DFT results

1. HgZnS<sub>2</sub> (010) (space group Pmc2<sub>1</sub>, orthorhombic), 6.9 Å film: r2SCAN+D3(BJ)-ATM electron affinity χ 4.2 eV
2. MgZn<sub>3</sub>Si<sub>2</sub>O<sub>8</sub> (space group C2, monoclinic), neutral O-site vacancy (V<sub>O</sub>) (site 1 of 4), 28-atom cell, from the pure elements: PBEsol defect formation enthalpy ΔH<sub>f</sub> 5.4 eV
3. HfMo2Ga2, (100) film, about 10 Å thick (on the ordered crystal's own axes), with Sn for the outermost Ga: PBEsol electron work function 4.5 eV
4. Zn<sub>2</sub>Y<sub>3</sub>InGe<sub>2</sub>N<sub>8</sub> (space group C2, monoclinic): TPSSh median energy of optical excitations 6.484 eV
5. Zn3Ga2Si3N8 (space group Cmm2): HSE06 calculated widest band gap in the vicinity of the Fermi level 1.677 eV, calculated E<sub>LUMO</sub> − E<sub>HOMO</sub> 1.677 eV
6. Mn<sub>2</sub>AlB<sub>2</sub> MAB phase (space group Cmmm, orthorhombic): r2SCAN DOS within ~0.4 eV of E<sub>F</sub> 0.398 states/eV per atom, spin polarization near E<sub>F</sub> 38.39 %, maximum site-projected spin moment 0.520 Bohr magnetons; vs experiment: ordered moment 0.71 μB (for Mn, 1.6 K, neutron powder diffraction)
7. Cs<sub>3</sub>As (space group P6<sub>3</sub>cm, hexagonal), neutral Cs-site vacancy (V<sub>Cs</sub>) (next to 3 As and 9 Cs), 24-atom cell: PBEsol DOS within ~0.4 eV of E<sub>F</sub> 0.972 states/eV per atom
8. Fe2Pd6Au (space group Fmmm): PBEsol DOS within ~0.2 eV of E<sub>F</sub> 0.790 states/eV per atom, spin polarization near E<sub>F</sub> -54.65 %, G<sub>VRH</sub> 67.46 GPa, aggregate Young's modulus Y (VRH) 181.4 GPa, maximum site-projected spin moment 3.174 Bohr magnetons, Voigt-Reuss-Hill Poisson ratio ν<sub>VRH</sub> 0.345
9. Ti3Fe5RuSi2Ge (space group Cm): r2SCAN cell volume per atom 12 Å³/atom
10. CsO<sub>3</sub>Br (space group R3m, rhombohedral): HSE06 length of lattice vector a 6.577 Å, lattice parameter c 8.535 Å; vs experiment: a = 6.507, c = 8.232 Å
11. Ca3Mn6S2I16 (space group Cm), middle pair: BEEF-vdW calculated widest band gap in the vicinity of the Fermi level 0.890 eV, calculated E<sub>LUMO</sub> − E<sub>HOMO</sub> 0.000 eV
12. VPt<sub>3</sub> (0001) (space group P6<sub>3</sub>/mmc, hexagonal), 4.5 Å film: PBEsol surface energy 1.9 J/m²
13. Co<sub>3</sub>Ni<sub>5</sub> (space group Pmm2, orthorhombic), neutral Co antisite on the Ni site (Co<sub>Ni</sub>) (site 5 of 5), 32-atom cell, Co-rich: optPBE-vdW (remark: doubtful: it includes the strain energy of another functional's geometry) defect formation enthalpy ΔH<sub>f</sub> 0.0 eV
14. Y<sub>3</sub>PdIn<sub>5</sub> (space group P31m, trigonal), neutral In self-interstitial (In<sub>i</sub>), 27-atom cell, from the pure elements: PBEsol (remark: doubtful: a label or description may not fit the structure that was computed) defect formation enthalpy ΔH<sub>f</sub> 2.3 eV
15. Zn<sub>8</sub>N<sub>4</sub>H<sub>3</sub>F (space group C222, orthorhombic): HSE06 ΔH<sub>f</sub> -0.1 eV atom⁻¹
16. Ni2InSn (space group Pmm2), neutral Sn vacancy (site 1 of 3), 24-atom cell, from the pure elements: PBEsol defect formation enthalpy ΔH<sub>f</sub> 2.7 eV
17. Au<sub>3</sub>Cu<sub>2</sub> (001) (space group C2/m, monoclinic), 13.4 Å film: r2SCAN+SOC DOS within ~0.2 eV of E<sub>F</sub> 0.303 states/eV per atom
18. MgScCu<sub>2</sub>, thin film exposing the (10-10) face, about 11 Å thick (on the ordered crystal's own axes), with Ag for the outermost Cu: r2SCAN DOS within ~0.2 eV of E<sub>F</sub> 0.687 states/eV per atom
19. Al4AsPSb2 (space group P2/m): LDA (remark: doubtful: it includes the strain energy of another functional's geometry) E<sub>mix</sub> (ref. Al<sub>2</sub>AsSb and Al<sub>2</sub>PSb, both R-3m) 3.630 meV/atom
20. Rb<sub>2</sub>CuCl<sub>2</sub>Br<sub>2</sub> (001) (space group Cmce, orthorhombic), 3.6 Å film: PBEsol surface energy 0.1 J/m²
21. AuCuIn<sub>2</sub>Sn<sub>4</sub> (space group P3m1, trigonal): PBEsol length of lattice vector a 4.310 Å, lattice parameter c 12.06 Å
22. Ba2Mg17 (space group R-3m), Sr substituting for Ba, 1 in 4: HSE06 ΔE<sub>sub</sub> 0.2 eV
23. TaMnPd<sub>6</sub> (space group P4/mmm, tetragonal), Hf atom occupying a Ta lattice site (Hf<sub>Ta</sub>), 1 in 4: PBEsol+DMFT highest long-lived on-site d-electron moment in the paramagnetic (PM) phase 4.129 Bohr magnetons, largest instantaneous d-electron local moment 4.202 Bohr magnetons
24. Sr<sub>3</sub>AlO<sub>4</sub>F (space group I4/mcm, tetragonal), Cd atom occupying an Al lattice site (Cd<sub>Al</sub>), 1 in 4: r2SCAN length of lattice vector a 6.790 Å, lattice parameter c 11.46 Å, average distance from the dopant site to its 4 nearest neighbors 2.097 Å, volume change per atom 3.373 %